{"formula": "chalcopyrite CuAlS2", "sg": "I-42d", "xc": "r2SCAN+rVV10", "calculated Kane energy parameter of the lowest vertical band-to-band transition [eV]": 0.00}
{"formula": "Hf2N", "sg": "Pnnm", "xc": "the Boltzmann equation for a metal (r2SCAN, scaled by Ziman's formula, with PBEsol's spin-orbit correction)", "phonon-limited resistivity at 77 K from the Ziman formula (r2SCAN, including any spin-orbit correction) [μΩ·cm]": 3.90}
{"formula": "SbO2(OH)", "sg": "Fdd2", "xc": "DFT (r2SCAN)", "D_calc [g/cm³]": 4.05, "energy above the convex hull of competing phases [meV atom⁻¹]": 25, "E_coh [eV per atom]": 3.96}
{"formula": "orthorhombic PtPd5Sr4P6", "sg": "Immm, #71", "xc": "the bands' velocities (r2SCAN, with PBEsol's spin-orbit correction)", "unscreened plasma frequency ωp from the r²SCAN functional [eV]": 2.84}
{"formula": "tetragonal GaZn2NaSe4", "sg": "I-42m, #121", "xc": "DFT (r2SCAN)", "Fröhlich electron–LO-phonon coupling constant α for the conduction band": 0.53, "large-polaron binding energy Ep (electrons) [meV]": 15.5, "effective mass of the large electron polaron [m0]": 0.173, "Fröhlich coupling constant for holes": 1.04, "Fröhlich polaron binding energy for holes [meV]": 30.6, "mean longitudinal optical phonon energy ħω_LO [meV]": 29}
{"formula": "monoclinic Sc3YO6", "sg": "P21/m, #11", "xc": "r2SCAN+rVV10", "calculated band-gap energy [eV]": 3.2}
{"formula": "cubic NiO", "sg": "Fm-3m, #225", "xc": "r2SCAN+U with independent particles and r2SCAN+U's gap, where absorption reaches 1 per μm", "remark": "by direct transitions alone, 0.42 eV above the indirect gap", "photon energy at α = 1 × 10⁴ cm⁻¹ [eV]": 3.86}
{"formula": "Ba2CuGeSi2", "sg": "Pmm2", "case": "spin-orbit: if heavy", "xc": "phonons alone in r2SCAN, at 300 K", "ρph(300 K) [μΩ·cm]": 81.89, "electron MFP at 300 K [nm]": 4.0}
{"formula": "Mg4CdTe5", "sg": "R3m", "xc": "hybrid DFT (HSE06)", "calculated band-gap energy [eV]": 2.5}
{"formula": "ZrGe2", "sg": "Cmcm", "xc": "DFT (PBEsol)", "incompressibility [GPa]": 121}
{"formula": "Lu3InS6", "sg": "Cmc21", "xc": "hybrid DFT (HSE06)", "calculated band-gap energy [eV]": 2.9}
{"formula": "monoclinic PdCaBa3", "sg": "Cm, #8", "xc": "DFT (r2SCAN)", "incompressibility [GPa]": 13}
{"formula": "monoclinic MoGd2O6", "sg": "C2/c, #15", "xc": "Boltzmann equation in r2SCAN", "remark": "without scattering by spins", "highest-to-lowest directional ratio of lattice thermal conductivity κl at 300 K obtained by solving the BTE with r2SCAN force constants": 1.39, "minimum principal component of κph(300 K) from the BTE at the r²SCAN level [W m-1 K-1]": 2.30, "isotropic average of the lattice thermal conductivity at 300 K at the r2SCAN level [W m-1 K-1]": 2.6}
{"formula": "cubic ZrOSe", "sg": "P213, #198", "xc": "DFT (r2SCAN)", "shear elastic modulus [GPa]": 55, "elastic modulus [GPa]": 145}
{"formula": "hexagonal Al3YGe3", "sg": "P63/mmc, #194", "xc": "DFT (r2SCAN)", "D_calc [g/cm³]": 4.23, "energy above the convex hull of competing phases [meV atom⁻¹]": 31, "E_coh [eV per atom]": 4.12, "density of states at the Fermi energy [per eV per atom]": 0.12}
{"formula": "tetragonal Sb2OS2", "sg": "P4/nmm, #129", "xc": "vdW-DF-cx", "magnetic moment per atom [Bohr magnetons per atom]": 0.0}
{"formula": "Lu2TiO5", "sg": "Ama2", "xc": "DFT (r2SCAN)", "shear elastic modulus [GPa]": 55, "elastic modulus [GPa]": 147}
{"formula": "hexagonal Sr3SiO5", "sg": "P63mc, #186", "expt.": "Sr3SiO5 (P4/ncc): volume 14.45 Å³/atom (diffraction)", "xc": "DFT (r2SCAN)", "cell volume per atom [A^3/atom]": 16}
{"formula": "(100) tetragonal Ti3P surface", "sg": "P42/n, #86", "xc": "DFT (r2SCAN)", "surface energy σ [J/m2]": 2.1}
{"formula": "cubic In6PtGe2O9", "sg": "Fm-3m, #225", "xc": "HSE06 with spin-orbit coupling, on the junction's k-mesh", "calculated band gap of the junction material with spin-orbit coupling [eV]": 2.48}
{"formula": "coesite (SiO2)", "xc": "DFT (r2SCAN)", "κL along the highest-κ direction at 300 K (r2SCAN, BTE) [W m-1 K-1]": 11.65, "increase in κL from natural abundance to isotopically pure at 300 K in r2SCAN [%]": 0.27}
{"formula": "defect chalcopyrite ZnGa2Te4", "sg": "I-4", "xc": "HSE06 with spin-orbit coupling where it matters, over all directions", "me* [m0]": 0.42}
{"formula": "tetragonal Al3AgSb2Te2", "sg": "P-4m2, #115", "xc": "DFT (r2SCAN)", "cell volume per atom [A^3/atom]": 30}
{"formula": "YBi2O4I", "sg": "P4/mmm", "xc": "BSE on r2SCAN", "oxygen K-edge XANES linear dichroic signal [Mb]": 1.00, "Bethe-Salpeter exciton binding energy Eb of the first O 1s absorption peak [eV]": -0.9}
{"formula": "tetragonal Co4PrSrP4", "sg": "P4/mmm, #123", "xc": "DFT (r2SCAN)", "incompressibility [GPa]": 102}
{"formula": "(100) monoclinic NiMnSi2 surface", "sg": "P21, #4", "xc": "DFT (r2SCAN)", "vacuum work function [eV]": 4.8}
{"formula": "monoclinic MoLu2O6", "sg": "C2/c, #15", "xc": "DFT (r2SCAN)", "D_calc [g/cm³]": 8.21, "energy above the convex hull of competing phases [meV atom⁻¹]": -31, "E_coh [eV per atom]": 6.65}
{"formula": "orthorhombic CuYBaTe3", "sg": "Cmcm, #63", "xc": "r2SCAN+rVV10", "aa component of the lattice thermal conductivity tensor at 300 K (BTE with r2SCAN force constants) [W m-1 K-1]": 2.53, "b-axis κl at T = 300 K obtained by solving the BTE with the r²SCAN functional [W m-1 K-1]": 1.00, "phonon thermal conductivity along the c axis at 300 K from r2SCAN Boltzmann transport calculations [W m-1 K-1]": 1.33, "Λ50 at 300 K (phonon BTE, r2SCAN) [nm]": 17.2, "directionally averaged lattice thermal conductivity κl at 300 K for a monoisotopic composition (Peierls–Boltzmann equation, r2SCAN) [W m-1 K-1]": 1.63, "Γ_4ph/Γ_total of heat-carrying phonons at 300 K (r2SCAN, BTE) [%]": 13.3}
{"formula": "cubic TcK2Br6", "sg": "Fm-3m, #225", "xc": "r2SCAN+rVV10", "enthalpy of formation [eV per atom]": -1.3}
{"formula": "monoclinic Hf2P2O12S", "sg": "Pc, #7", "xc": "r2SCAN+rVV10", "magnetic moment per atom [Bohr magnetons per atom]": 0.0}
{"formula": "tetragonal VMg4O5", "sg": "I4/m, #87", "xc": "HSE06, on the structure from r2SCAN+U", "high-frequency dielectric constant": 3.34}
{"formula": "orthorhombic NbI2Br2", "sg": "Immm, #71", "xc": "HSE06+D3", "enthalpy of formation [eV per atom]": -0.8}